Calculated properties

When a 2D sheet of TaNbMo2Se8 (tantalum niobium molybdenum selenide) is calculated with DFT-PBE, the lattice constant a is 6.809 Å, the lattice constant b is 11.81 Å, the mean distance to the nearest neighbour is 2.567 Å and the height between the outermost atoms is 3.363 Å.

When AuCu3Sn4 intermetallic (space group C2, monoclinic) (biaxially strained by +0.5% in the (001) plane) is calculated with DFT-r2SCAN, the density of states within about 0.4 eV of the Fermi level is 0.314 states/eV per atom, the energy relative to the unstrained cell is 0.473 meV/atom and the mean in-plane stress, positive in tension is 0.686 GPa.

We ran Tersoff (force field) on ordered Ge0.25Si0.75 (space group Fmm2, orthorhombic) (-0.5% strain applied along the [001] axis) and found that its lowest optical phonon at the zone centre (negative if imaginary) is 207.4 cm⁻¹.

When WC-type chromium monocarbide (biaxially strained by -3% in the (0001) plane) is calculated with rSCAN, the volume is 7.8 Å³/atom.

When titanium(I) fluoride (TiF) (space group Fm-3m, cubic) (at p = 10 GPa) is calculated with DFT-PBEsol (remark: doubtful: it includes the strain energy of another functional's geometry), the enthalpy relative to the P42/mmc structure is 432.4 meV/atom.

We ran BLYP on Bi2FeAlS6 (bismuth iron aluminum sulfide) (space group R3, rhombohedral) (remark: doubtful: it includes the strain energy of another functional's geometry) and found that its formation energy is -0.36 eV/atom.

When AlIn3N4 (space group Cm) (-1.5% biaxial strain in the (010) plane) is calculated with GFN1-xTB (tight binding), the volume is 15.8 Å³/atom.

When Ge2Si9C (space group P3m1) (+1.6% biaxial strain in the (0001) plane) is calculated with DFT-PBEsol, the density of states within about 0.4 eV of the Fermi level is 0.087 states/eV per atom, the energy relative to the unstrained cell is 6.136 meV/atom and the mean in-plane stress, positive in tension is 3.254 GPa.

Experimentally, unstrained BaCu2O2 (I41/amd) has a volume of 16.48 Å³/atom (diffraction). When BaCu2O2 (barium copper oxide) (space group I41/amd, tetragonal) (biaxially strained by -1.5% in the (100) plane) is calculated with DFT-PBE, the volume is 16.8 Å³/atom.

We ran DFT-PBEsol on TiGe3O8 (space group Immm, orthorhombic) and found that its hole mass (harmonic mean over directions) is 1.453 m_e.

We ran HSE06@PBE on SbGaAlN3 (space group Cc) and found that its calculated smallest direct gap is 2.755 eV.

As measured, YTiO3 (orthorhombic GdFeO3-type perovskite, Pnma) has a saturation moment per atom of 0.16 μB (single crystal, magnetometry). We ran DFT-r2SCAN on YTiO3 (yttrium titanium oxide) (space group P63/mmc, hexagonal) and found that its magnetic moment is 0.05 μB/atom.